Calculated properties

Compound, Symmetry, System, Functional, Remark, Result, measured
Sn2Si6C7Ge, R3m, "neutral Ge interstitial, 48-atom cell", r2SCAN, -, mean density of states in a window of roughly ±0.4 eV centred on EF 0.077 states/eV per atom, -
Al4CN2O, #121, "neutral nitrogen vacancy, 40-atom host supercell", r2SCAN+D3(BJ), -, total spin magnetic moment of the cell 1 μB; maximum spin magnetic moment on a single atom 0.022 μB, -
MoRh8W3, #8, -, SevenNet-0 (machine-learned potential), -, formation energy per atom -0.33 eV per atom, -
lead monoxide (010), #19, thickness t = 8.2 Å, MACE-MPA-0 (machine-learned potential), doubtful: a label or description may not fit the structure that was computed, γ_surf 0.18 J m⁻², -
AgAu3In, #15, -, HSE06, -, mean atomic volume 18.3 Å^3/atom, -
chalcopyrite copper aluminium diselenide, -, "sulfur dopant on a selenium site, site fraction 1/16", optB88-vdW, doubtful: it includes the strain energy of another functional's geometry, ΔE_sub -0.68 eV, -
orthorhombic vanadia, #59, "magnesium dopant on a vanadium site, site fraction 1/8", r2SCAN, doubtful: the cell's symmetry or starting geometry may have kept it from a lower structure, ΔE_sub 6.32 eV, -
Ga3Al3PAs5, P1, "neutral Ga-on-Al antisite (site 2 of 3), 24-atom cell, from the pure elements", PET-OMat-S (machine-learned potential), -, E_form 0.30 eV, -
wolframite-type gallium orthotantalate, -, "bromine dopant on an oxygen site (next to 2 Ga and 1 Ta), site fraction 1/16", PBEsol, -, ΔE_sub 5.94 eV, -
Co2Si2Zr, #139, "platinum dopant on a cobalt site, site fraction 1/10", PBEsol, -, ΔE_sub -0.08 eV, -
Cu3LiTe4Ti, #215, -, HSE12s, -, calculated widest band gap in the vicinity of the Fermi level 1.714 eV; calculated highest occupied to lowest unoccupied eigenvalue gap 1.714 eV, "band gap = 1.34 eV (powder, diffuse reflectance)"
La3Rh2CuIn3, P31m, "neutral Cu-on-In antisite, 27-atom cell, from the pure elements", PBEsol, -, E_form 1.16 eV, -
scheelite-type strontium chromate(VI), -, "(001) slab, thickness t = 9.2 Å", r2SCAN+rVV10, -, ionisation energy 7.30 eV, -
GaIr7, #225, "neutral carbon interstitial, 32-atom host supercell", OFR2, -, mean density of states in a window of roughly ±0.4 eV centred on EF 0.807 states/eV per atom, -
AlCl5Y4, #2, "neutral aluminum self-interstitial, 30-atom supercell, referenced to the pure elements", r2SCAN+SOC, doubtful: it includes the strain energy of another functional's geometry, E_form 1.16 eV, -
AgCu9, C2/m, -, r2SCAN+D4, doubtful: it includes the strain energy of another functional's geometry, formation energy per atom 0.05 eV per atom, -
CaFHO (100), #31, thickness t = 10.6 Å, r2SCAN, -, calculated minimum direct energy gap 4.946 eV, -
Al3MoSc4, #139, "neutral aluminum vacancy (8-fold site), 32-atom host supercell", r2SCAN, -, mean density of states in a window of roughly ±0.4 eV centred on EF 0.609 states/eV per atom, -
IrCo2Al4, R-3m, "(0001) surface, 12.9 Å film", r2SCAN+rVV10, -, γ_surf 2.12 J m⁻², -
Al2CO, I-42d, "(110) surface, 7.8 Å film", HSE06, -, calculated minimum direct energy gap 2.184 eV, -
Ba5GaZn4 (110), #123, thickness t = 5.6 Å, HSE12s, -, calculated energy band gap 0.00 eV, -
Ga2Sn3Sr3, #11, "indium dopant on a tin site (9-fold site), site fraction 1/12", r2SCAN, -, unit cell dimension a 4.699 Å; cell length b 16.16 Å; lattice constant c 6.585 Å; average bond length at the dopant site (2 nearest neighbors) 2.852 Å; volume change per atom 0.082 %, -
Ru3V (111), #221, thickness t = 13.0 Å, vdW-DF-cx, -, mean density of states in a window of roughly ±0.2 eV centred on EF 1.100 states/eV per atom, -
IrO6Ru2, #164, -, PBEsol, -, formation energy per atom -0.78 eV per atom, -
Cr2MoN2Pd2W3, #69, -, OFR2, doubtful: it includes the strain energy of another functional's geometry, formation energy per atom -0.10 eV per atom, -
MgHg2Te3, P3m1, "Se substituting for Te (site 3 of 6), 1 in 18", r2SCAN, -, unit cell dimension a 4.615 Å; lattice constant c 22.46 Å; average bond length at the dopant site (4 nearest neighbors) 2.694 Å; volume change per atom -1.063 %, -
GeNaP, #186, -, LDA, -, directionally averaged hole effective mass (harmonic mean) 0.407 mₑ, -
TaNbSn, I4mm, -, r2SCAN, -, mean atomic volume 19.0 Å^3/atom, -
Ir4Mo5Pt2W, #25, "neutral molybdenum vacancy (site 3 of 5), 48-atom host supercell", r2SCAN, -, mean density of states in a window of roughly ±0.4 eV centred on EF 0.681 states/eV per atom, -
P2Ru2Sr, #139, "iridium dopant on a ruthenium site, site fraction 1/10", r2SCAN-L, -, mean density of states in a window of roughly ±0.4 eV centred on EF 0.330 states/eV per atom, -
Au2Ni4Si7, #12, -, r2SCAN, -, smallest interatomic separation 2.252 Å, -
A15 triniobium germanide, -, "iridium dopant on a germanium site, doped with 12.5% iridium", r2SCAN, -, unit cell dimension a 5.145 Å; average bond length at the dopant site (12 nearest neighbors) 2.882 Å; volume change per atom -0.133 %, -